First-principles data

At the PET-OMAD-S (machine-learned potential) level, In3Ga4AlP8 in Pm shows a volume of 22.1 Å³/atom.
At the TM level, SrMg₆Al₂ in P4/mmm, #123 ((001) in-plane biaxial strain of +0.75%) shows a volume of 23.8 Å³/atom.
At the BEEF-vdW level, Co₅Al₆ in Immm, #71 shows a volume of 12.5 Å³/atom.
At the B1WC level, ZrRuFeGe in F4̄3m, #216 shows a volume of 14.0 Å³/atom.
According to optB88-vdW, C12O12Ru4S4 in I-43m (at 4.5 GPa) has a volume of 13.7 Å³/atom.
At the r²SCAN+D3(BJ) level, PdO₂F₂ in P1̄, #2 ((100) in-plane biaxial strain of +1.6%) shows a volume of 12.5 Å³/atom.
At the PET-MAD-S 1.6 (machine-learned potential) level, Sc₂GeO₄ in R3̄m, #166 (under 1.5 GPa) shows a volume of 12.6 Å³/atom.
According to PET-OMat-S (machine-learned potential), Pb₃ZnTe₄ in P4̄3m, #215 has a volume of 43.6 Å³/atom.
At the DFT-HSE06 level, Ti6RuPd in Pm-3 shows a volume of 15.7 Å³/atom.
According to MACE-MPA-0 (machine-learned potential), nickel thioindate in I4̄, #82 has a volume of 23.6 Å³/atom.
At the DFT-HSE06 level, Ir2Ta in Pnma shows a volume of 15.2 Å³/atom.
At the AM05 level, wurtzite CdS in P63mc shows a volume of 25.0 Å³/atom. In experiments on CdS (P63mc), the volume is 25.12 Å³/atom (diffraction).
At the DFT-PBEsol level, BaZrAs₂ in P6₃/mmc, #194 shows a volume of 25.8 Å³/atom.
At the MACE-MPA-0+D3(BJ) (machine-learned potential) level, BaAs₂O₄ in R3̄m, #166 shows a volume of 17.0 Å³/atom.
According to MACE-MPA-0 (machine-learned potential), Sn₂STe in P4/mmm, #123 has a volume of 29.1 Å³/atom.
According to DFT-r2SCAN, Pt2CuAl in P2/m (-2% uniaxial strain along [001]) has a volume of 14.2 Å³/atom.
At the DFT-r2SCAN level, V2P in I4/mcm shows a volume of 12.4 Å³/atom.
According to DFT-PBEsol, La₂YO₂ in I4/mmm, #139 (+2.4% [100] uniaxial strain) has a volume of 28.2 Å³/atom.
According to DFT-PBEsol, Cu₂BiAlSe₄ in I4̄2m, #121 has a volume of 24.0 Å³/atom.
According to DFT-PBEsol, Ca₂CuGa₃Al₄ in P4̄m2, #115 has a volume of 18.9 Å³/atom.
At the DFT-PBEsol level, CuAlF₅ in Immm, #71 shows a volume of 11.6 Å³/atom.
At the DFT-r2SCAN level, Zr₃Ni₄Ge₄ in Immm, #71 ((001) in-plane biaxial strain of +2.4%) shows a volume of 15.5 Å³/atom.
At the DFT-HSE06 level, Y₄Au₄SiGe₃ in Cm, #8 ((010) in-plane biaxial strain of +2.4%) shows a volume of 21.2 Å³/atom.
At the DFT-r2SCAN level, Nb3Co8Pt in P3m1 (at 6 GPa) shows a volume of 12.4 Å³/atom.
At the SevenNet-l3i5+D3(BJ) (machine-learned potential) level, Bi₂SbGaS₆ in R3m, #160 (under 1.5 GPa) shows a volume of 22.1 Å³/atom.
According to TM, Nb₄C₃P in R3̄m, #166 has a volume of 12.3 Å³/atom.
At the SevenNet-l3i5 (machine-learned potential) level, Pd7Au2 in P-31m shows a volume of 16.0 Å³/atom.
At the HSE06+D3 level, PdS2Br6 in P-1 (remark: doubtful: it relaxed to a cell whose proportions differ from the given one's by over 8%) shows a volume of 30.5 Å³/atom.
According to PET-OMat-S (machine-learned potential), WMoIrCu in Pmm2, #25 (under 20 GPa) has a volume of 13.6 Å³/atom.
At the DFT-PBEsol level, Co₂Pt₂Cu₃ in C2/m, #12 ((001) in-plane biaxial strain of -0.75%) shows a volume of 12.3 Å³/atom.
According to DFT-r2SCAN, MnRuRhGa in R3m (at 12 GPa) has a volume of 12.8 Å³/atom.
According to DFT-PBEsol, FePtPdNi in P2/m has a volume of 13.1 Å³/atom.